Computed values

L12 LaSn3 (Pm-3m) | PET-OMat-S (machine-learned potential) | shear modulus (Hill average) 30.39 GPa | Young's modulus (Hill average) 76.54 GPa | elastic constant C11 87.62 GPa | elastic constant C12 35.75 GPa | elastic constant C44 33.77 GPa | Poisson's ratio (Hill average) 0.260 [experimental value: Young's modulus 64 GPa (nanoindentation), C11 70.5 GPa (295 K, inelastic neutron scattering), C12 42 GPa (295 K, inelastic neutron scattering), C44 33.5 GPa (295 K, inelastic neutron scattering)]
ZnGeN2 (R3m) | MACE-MPA-0 (machine-learned potential) | shear modulus (Hill average) 76.49 GPa | Young's modulus (Hill average) 195.5 GPa | elastic constant C11 278.4 GPa | elastic constant C12 92.99 GPa | elastic constant C13 69.50 GPa | elastic constant C33 301.0 GPa
Fe5Pt2Ni4Ag (Pmm2) | MACE-MPA-0 (machine-learned potential) | shear modulus (Hill average) 77.69 GPa | Young's modulus (Hill average) 204.1 GPa | Poisson's ratio (Hill average) 0.314 | longitudinal speed of sound in a polycrystal 5.124 km/s | transverse speed of sound in a polycrystal 2.671 km/s | elastic Debye temperature 379.8 K
Al3In2P3Sb2 (Cm) | PET-OMAD-S (machine-learned potential) | shear modulus (Hill average) 30.12 GPa | Young's modulus (Hill average) 77.64 GPa | Poisson's ratio (Hill average) 0.289 | Vickers hardness (empirical estimate) 4.548 GPa | longitudinal speed of sound in a polycrystal 4.916 km/s | transverse speed of sound in a polycrystal 2.678 km/s
Lu3C2I (P-3m1) | PET-OMAD-S (machine-learned potential) | shear modulus (Hill average) 65.24 GPa | Young's modulus (Hill average) 156.3 GPa | elastic constant C11 193.6 GPa | elastic constant C12 37.56 GPa | elastic constant C13 36.23 GPa | elastic constant C33 169.6 GPa
Co2Ni2GeSi3 (Pm) | GFN1-xTB (tight binding) | shear modulus (Hill average) 49.63 GPa | Young's modulus (Hill average) 131.5 GPa | Poisson's ratio (Hill average) 0.325 | longitudinal speed of sound in a polycrystal 5.516 km/s | transverse speed of sound in a polycrystal 2.807 km/s | elastic Debye temperature 399.1 K
HgTe (P3221) | LDA+SOC | shear modulus (Hill average) 17.78 GPa | Young's modulus (Hill average) 46.15 GPa | elastic constant C11 56.88 GPa | elastic constant C12 20.34 GPa | elastic constant C13 31.54 GPa | elastic constant C33 66.02 GPa [experimental value: HgTe (F-43m): shear modulus 14.6 GPa (290 K, Hill average from single-crystal stiffnesses), Young's modulus 39.4 GPa (290 K, Hill average from single-crystal stiffnesses)]
ScGaAlN3 (P3m1) | PBEsol | shear modulus (Hill average) 58.38 GPa | Young's modulus (Hill average) 157.3 GPa | elastic constant C11 297.1 GPa | elastic constant C12 116.1 GPa | elastic constant C13 92.98 GPa
GdHgTl (P63/mmc) | MACE-MPA-0 (machine-learned potential) | shear modulus (Hill average) 21.41 GPa | Young's modulus (Hill average) 55.81 GPa | elastic constant C11 82.75 GPa | elastic constant C12 46.96 GPa | elastic constant C13 25.94 GPa | elastic constant C33 69.25 GPa
YGaN2 (P3m1) | PBE | shear modulus (Hill average) 37.60 GPa | Young's modulus (Hill average) 102.0 GPa | elastic constant C11 174.2 GPa | elastic constant C12 82.81 GPa | elastic constant C13 94.85 GPa
InGaAlSb3 (P3m1) | PBE (remark: doubtful) | shear modulus (Hill average) 22.73 GPa | Young's modulus (Hill average) 57.83 GPa | elastic constant C11 73.96 GPa | elastic constant C12 30.59 GPa | elastic constant C13 21.52 GPa | elastic constant C33 85.49 GPa
InAl3Sb2As2 (Amm2), on the lattice of GaAl3Sb2As2 | PBEsol | shear modulus (Hill average) 29.56 GPa | Young's modulus (Hill average) 77.96 GPa | Poisson's ratio (Hill average) 0.319 | longitudinal speed of sound in a polycrystal 4.855 km/s | transverse speed of sound in a polycrystal 2.503 km/s
ordered Ga0.5Al0.5Sb (P-4m2) | PET-OMAD-S (machine-learned potential) | shear modulus (Hill average) 27.75 GPa | Young's modulus (Hill average) 69.77 GPa | elastic constant C11 90.02 GPa | elastic constant C12 17.86 GPa | elastic constant C13 35.44 GPa | elastic constant C33 73.44 GPa
Pb2CdSe3 (P-3m1) | RPBE | shear modulus (Hill average) 19.20 GPa | Young's modulus (Hill average) 50.33 GPa | elastic constant C11 67.14 GPa | elastic constant C12 33.94 GPa | elastic constant C13 32.41 GPa
gamma-MoC (P-6m2) | MACE-MPA-0 (machine-learned potential) | shear modulus (Hill average) 146.3 GPa | Young's modulus (Hill average) 387.4 GPa | elastic constant C11 548.4 GPa | elastic constant C12 225.7 GPa | elastic constant C13 258.2 GPa | elastic constant C33 758.3 GPa
Zn2Hg2S3Se (R3m) | Stillinger-Weber (force field) | shear modulus (Hill average) 28.18 GPa | Young's modulus (Hill average) 75.49 GPa | elastic constant C11 118.8 GPa | elastic constant C12 57.67 GPa | elastic constant C13 56.71 GPa | elastic constant C33 125.8 GPa
La2Co3Cu3 (Pmmm) | PET-OMat-S (machine-learned potential) | shear modulus (Hill average) 33.49 GPa | Young's modulus (Hill average) 89.21 GPa | Poisson's ratio (Hill average) 0.332 | longitudinal speed of sound in a polycrystal 3.985 km/s | transverse speed of sound in a polycrystal 1.999 km/s | elastic Debye temperature 265.0 K
VTiSi2 (Cmmm) | PET-OMAD-S (machine-learned potential) | shear modulus (Hill average) 58.59 GPa | Young's modulus (Hill average) 155.8 GPa | Poisson's ratio (Hill average) 0.329 | longitudinal speed of sound in a polycrystal 6.923 km/s | transverse speed of sound in a polycrystal 3.492 km/s | elastic Debye temperature 490.9 K
BaSrTi2O6 (Fm-3m) | LDA | shear modulus (Hill average) 125.1 GPa | Young's modulus (Hill average) 309.9 GPa | elastic constant C11 362.2 GPa | elastic constant C12 115.5 GPa | elastic constant C44 126.3 GPa
LiAlSn2O6 (R3) | SevenNet-l3i5 (machine-learned potential) | shear modulus (Hill average) 77.06 GPa | Young's modulus (Hill average) 195.9 GPa | elastic constant C11 267.6 GPa | elastic constant C12 107.7 GPa | elastic constant C13 74.48 GPa | elastic constant C33 241.7 GPa
wurtzite InAs (P63mc) | PET-OMat-S+D3(BJ) (machine-learned potential) | shear modulus (Hill average) 24.65 GPa | Young's modulus (Hill average) 63.99 GPa | elastic constant C11 87.60 GPa | elastic constant C12 41.58 GPa | elastic constant C13 27.68 GPa | elastic constant C33 105.9 GPa [experimental value: InAs (F-43m): shear modulus 28 GPa, Young's modulus 76 GPa (polycrystal)]
perite (PbBiO2Cl) | PET-MAD-S 1.6 (machine-learned potential) | shear modulus (Hill average) 21.39 GPa | Young's modulus (Hill average) 55.55 GPa
Ge2SbInS5 (P3m1) | rVV10 | shear modulus (Hill average) 19.17 GPa | Young's modulus (Hill average) 49.98 GPa | elastic constant C11 86.29 GPa | elastic constant C12 45.15 GPa | elastic constant C13 26.82 GPa | elastic constant C33 44.07 GPa
Sn6S5Se (P-3m1) | LDA | shear modulus (Hill average) 36.69 GPa | Young's modulus (Hill average) 92.37 GPa | elastic constant C11 111.2 GPa | elastic constant C12 32.02 GPa | elastic constant C13 48.78 GPa | elastic constant C33 92.72 GPa
Co2FeAl (Cmmm), Cmmm order with 67% unlike pairs | EAM (force field) | shear modulus (Hill average) 61.80 GPa | Young's modulus (Hill average) 162.7 GPa | highest zone-centre vibration of the computed cell 377.2 cm⁻¹ | energy relative to the Cmmm order with 50% unlike pairs 6.519 meV/atom
Ga2AlN3 (P3m1) | PBE | shear modulus (Hill average) 108.1 GPa | Young's modulus (Hill average) 269.8 GPa | elastic constant C11 356.1 GPa | elastic constant C12 105.8 GPa | elastic constant C13 74.52 GPa
Zn3SSe2 (I-4m2) | PBEsol | shear modulus (Hill average) 30.02 GPa | Young's modulus (Hill average) 78.71 GPa | elastic constant C11 117.7 GPa | elastic constant C12 33.85 GPa | elastic constant C13 57.01 GPa
SiC (P-6m2) | PBE | shear modulus (Hill average) 157.9 GPa | Young's modulus (Hill average) 371.8 GPa | elastic constant C11 463.0 GPa | elastic constant C12 83.04 GPa | elastic constant C13 29.91 GPa [experimental value: SiC (phase not stated): shear modulus 179 GPa (ceramic, armour-grade tile, density 3.152 g/cm3, ultrasonic); SiC (α, P63mc): Young's modulus 400 GPa (ceramic, sintered)]
WSiC2 (P3m1) | PET-OMat-S (machine-learned potential) | shear modulus (Hill average) 72.02 GPa | Young's modulus (Hill average) 194.9 GPa | elastic constant C11 338.3 GPa | elastic constant C12 131.9 GPa | elastic constant C13 151.3 GPa | elastic constant C33 475.5 GPa
rock salt CdO | r²SCAN | shear modulus (Hill average) 52.22 GPa | Young's modulus (Hill average) 140.3 GPa | elastic constant C11 221.7 GPa | elastic constant C12 113.8 GPa | elastic constant C44 51.07 GPa | Poisson's ratio (Hill average) 0.344
Sc2InAlO6 (P-6m2) | SevenNet-l3i5+D3(BJ) (machine-learned potential) | shear modulus (Hill average) 64.89 GPa | Young's modulus (Hill average) 173.2 GPa | elastic constant C11 269.6 GPa | elastic constant C12 171.6 GPa | elastic constant C13 116.1 GPa | elastic constant C33 241.7 GPa
WNb3Si4 (Pm) | PET-MAD-S 1.6 (machine-learned potential) (remark: doubtful: it relaxed to a cell whose proportions differ from the given one's by over 8%) | shear modulus (Hill average) 107.5 GPa | Young's modulus (Hill average) 273.1 GPa